First-principles data

* ReOs3Ir3 (P63/m): r2SCAN shear modulus 231 GPa, modulus of elasticity in tension 583 GPa
* TiMoC2 (20-21) (P63/mmc): r2SCAN surface formation energy 3.0 J m-2
* Sc2SiS (Cmcm): r2SCAN total magnetic moment per atom 0.0 μB per atom
* Zn5NiS5 (I-4): HSE06 E_form -0.7 eV per atom
* Zn2Be8PoTe9 (P1): r2SCAN+rVV10 compression modulus 58 GPa
* Co3Si5 (R-3m): r2SCAN E_form -0.4 eV per atom
* FeIr2Zn2 (I4/mmm): r2SCAN maximum atomic magnetic moment μ_max 3.40 Bohr magnetons, Js 0.00 T, abs(P(EF)) 0.00 %, FM stabilisation energy against the most favourable competing order -17 meV per magnetic atom
* KCa2Nb3O10 (P21): r2SCAN volume 14 A^3/atom [measured: KCa2Nb3O10 (P21/m): volume 13.85 Å³/atom (diffraction)]
* Zr4As2O13 (C2): HSE06 theoretical minimum direct energy gap 5.31 eV, theoretical SOC-corrected band gap 5.27 eV
* Rb3InSb2 (Ibam): r2SCAN+rVV10 density ρ 4.01 g/cm^3, energy relative to the most stable decomposition products -3 meV/atom, atomisation energy per atom 2.35 eV per atom
* cubic ThTaN3: TASK theoretical direct–fundamental bandgap difference (TASK) 0.00 eV
* Bi20Se3 (P-3m1): r2SCAN+D4 E_form -0.1 eV per atom
* tetragonal beta-Bi2O3: r2SCAN+rVV10 total magnetic moment per atom 0.0 μB per atom
* Sr8PtBi5 (I-4): r2SCAN+rVV10 density ρ 6.49 g/cm^3, energy relative to the most stable decomposition products 66 meV/atom, atomisation energy per atom 3.49 eV per atom, density of states at the Fermi level 0.59 per eV per atom
* BaMg2Pt3 (P6/mmm): r2SCAN density ρ 10.60 g/cm^3, energy relative to the most stable decomposition products 98 meV/atom, atomisation energy per atom 4.56 eV per atom, density of states at the Fermi level 0.38 per eV per atom
* ScZr2VN4 (I4/mmm): r2SCAN volume 11 A^3/atom
* Fe8MoO3(PO4)(P2O7)3 (P1): r2SCAN+U density ρ 3.98 g/cm^3, energy relative to the most stable decomposition products 32 meV/atom
* W35C37 (P-6m2): r2SCAN volume 10 A^3/atom
* ScVRu2 (311) (P4/mmm): r2SCAN surface formation energy 2.3 J m-2
* Ir3CuAl4 (110) (Im-3m): r2SCAN surface formation energy 1.6 J m-2
* LiBa2Y2Os6Si6 (001) (I4/mmm): r2SCAN E_vac − EF 2.7 eV
* Mo2NiB4 (Immm): r2SCAN (remark: the magnetic order is undecided) maximum atomic magnetic moment μ_max 0.60 Bohr magnetons, Js 0.17 T, abs(P(EF)) 5 %, FM stabilisation energy against the most favourable competing order 2 meV per magnetic atom
* MgNiCu (Imma): r2SCAN compression modulus 121 GPa
* LaNb3O9 (001) (Pna21): PBEsol (remark: may be polar) surface formation energy 1.0 J m-2